First-principles data

rigid-ion Morse (force field) predicts that ferroelectric orthorhombic ZrO2 has a volume of 11.4 A^3/atom. Experiment gives it a volume of 11.28 Å³/atom (diffraction). PBE0@PBE predicts that the ordered Mg0.5Zn0.5O (11-20) surface (R-3m) (9.1 Å thick film) has an ionization potential of 6.67 eV. GGA-PBE predicts that hafnium molybdenum nitride (HfMoN2) (P-6m2) has a formation energy from the elements of -0.84 eV/atom. GGA-PBEsol predicts that the ε-Ag3Sn (100) surface (4.8 Å thick film) has a surface energy σ of 0.79 J m-2. LDA gives the o-HfO2 (100) surface (Pca21) (10.4 Å thick film) a calculated smallest direct gap of 4.123 eV. Experiment gives bulk HfO2 (monoclinic, P21/c) a smallest direct gap of 5.61 eV (powder, 300 K, diffuse reflectance). HSE06@PBE predicts that the (010) face of diaspore (HAlO2) (Pnma) (7.1 Å thick film) has a calculated band gap of 5.69 eV. rev-vdW-DF2 gives a V_Br⁰ center (site 1 of 2) in lead bromide (PbBr2) (P63mc) (24-atom supercell) an average outward displacement of the defect's nearest neighbors of -0.231 Å and a maximum displacement of a host atom from its unrelaxed position of 0.397 Å. GGA-PBEsol predicts that Al substituting for Si in SiC (Imm2) (under -3% of biaxial strain in the (110) plane, 1 in 16) has a substitution energy of 1.96 eV. PET-OMat-S (machine-learned potential) predicts that the (111) surface of C (Fd-3m) (8.2 Å film, hydrogen-capped) has a surface formation energy with respect to the bulk and H2 molecules of -1.000 J m-2. HSE06@PBE predicts that WSeS (C2/m) has a calculated band gap of 1.44 eV. Experimentally, WSeS (P3m1) has an optical gap of 1.9 eV (film, 1 layer, 0 K, photoluminescence). r²SCAN predicts that Sn2Si4C5Ge (Cm) has an average distance d_avg from Sn to the 2 nearest atoms of 2.163 Å. vdW-DF-cx gives the (11-20) surface of GaBN2 (P3m1) (5.7 Å film) (remark: doubtful: it includes the strain energy of another functional's geometry) a surface energy σ of 0.77 J m-2. PBE+D3(BJ) gives the β-CuCl (11-20) surface (3.8 Å thick film) (remark: doubtful: it includes the strain energy of another functional's geometry) a surface energy σ of 0.38 J m-2. HSE03 gives a Li_Ge center in a sheet of GeTiO3 (substituted fraction x = 1/6) a calculated energy gap between occupied and unoccupied states of 1.415 eV, a net spin magnetic moment per cell of 1 Bohr magnetons and a highest spin magnetic moment among all atomic sites of 0.341 Bohr magnetons. GGA-PBE gives a V_S⁰ center in Bi2O2S (I4/mmm) (25-atom supercell) a calculated maximum gap around the Fermi energy of 0.663 eV and a calculated energy gap between occupied and unoccupied states of 0.000 eV. r²SCAN+D3(BJ)-ATM gives a film with its surfaces parallel to the (110) planes of indium arsenide (InAs) (thickness of about 13 Å, with substitution of the outermost As by P) an ionization potential of 5.22 eV.